Computed values

crystal  space group  case  theory  remark  result  expt.
TiHfSi2  Pmmm, no. 47  -  DFT-LDA  -  volume 15.2 A^3/atom  -
alpha-Ga  -  -3.6% biaxial (001) strain at constant perpendicular cell length  RPBE  without LO-TO splitting  top zone-centre optical mode 230 cm⁻¹  unstrained Ga (Cmce): highest zone-centre phonon = 246 cm⁻¹ (Raman scattering)
Fe3Pd  P-6m2, no. 187  -  EAM (force field)  -  shear modulus (VRH average) 40.57 GPa; Young's modulus (Voigt–Reuss–Hill average) 110.0 GPa; elastic stiffness constant C11 194.8 GPa; elastic stiffness constant C12 127.1 GPa; elastic stiffness constant C13 73.19 GPa; elastic stiffness constant C33 206.7 GPa  -
La3FeAl2O9  P4/mmm, no. 123  -2% uniaxial strain parallel to [001]  PET-OMat-S (machine-learned potential)  -  volume 11.1 A^3/atom  -
InGaS2  -  sheet, +2% biaxial strain in its plane  PET-MAD-S 1.6 (machine-learned potential)  without LO-TO splitting  top zone-centre optical mode 317 cm⁻¹  -
Al2VO5  I41/amd, no. 141  -  PBE+U  -  total magnetic moment per atom 0.00 Bohr magnetons per atom  -
Ni2PI  P-6m2, no. 187  -  PET-OMat-S (machine-learned potential)  -  bulk elastic modulus 89 GPa  -
Mg8S7Se  P3m1  +0.5% uniaxial strain along [1-100]  DFT (PBE)  -  E(ε) − E(0) 0.099 meV per atom; uniaxial stress σ (positive in tension) 0.273 GPa  -
GaAl2As3  P3m1, no. 156  +1% biaxial strain parallel to (11-20)  HSE06@PBE  -  computed minimum vertical band gap 1.705 eV  -
GaBP2  R3m, no. 160  -2% biaxial strain parallel to (0001)  PBE+D4  -  volume 15.1 A^3/atom  -
C  Ia-3, no. 206  +1.2% biaxial strain parallel to (110)  SevenNet-l3i5+D3(BJ) (machine-learned potential)  -  volume 5.6 A^3/atom  unstrained C (Fd-3m): volume = 5.67 Å³/atom (323 K, diffraction)
HfZrN  Cmmm  at 8 GPa  rev-vdW-DF2  -  total density of states (TDOS) at EF 0.472 states/eV per atom  -